{"formula": "MnTi₃Se₆", "sg": "R-3, no. 148", "xc": "HSE06", "calculated Eg [eV]": 0.49}
{"formula": "tetragonal Sr₂MgWO₆", "measured": "optical gap 3.6 eV (at room temperature, from the onset of optical absorption)", "xc": "r2SCAN", "calculated Eg [eV]": 3.45}
{"formula": "NaLa(CO₃)₂", "sg": "Pmc2₁, no. 26", "xc": "HSE06", "calculated Eg [eV]": 5.74}
{"formula": "C18S2F10", "sg": "P-1", "xc": "GW (G0W0 from r²SCAN)", "calculated Eg [eV]": 4.04}
{"formula": "Ba₃SiS₅", "sg": "Pnma, no. 62", "xc": "HSE06", "calculated Eg [eV]": 3.82}
{"formula": "Th₃OsC₃", "sg": "P4/mmm, no. 123", "xc": "r2SCAN", "calculated Eg [eV]": 0.00}
{"formula": "β-BaB₄O₇", "xc": "HSE06", "calculated Eg [eV]": 8.39}
{"formula": "CuZnTe₂", "sg": "I-42d, no. 122", "xc": "HSE06", "calculated Eg [eV]": 0.00}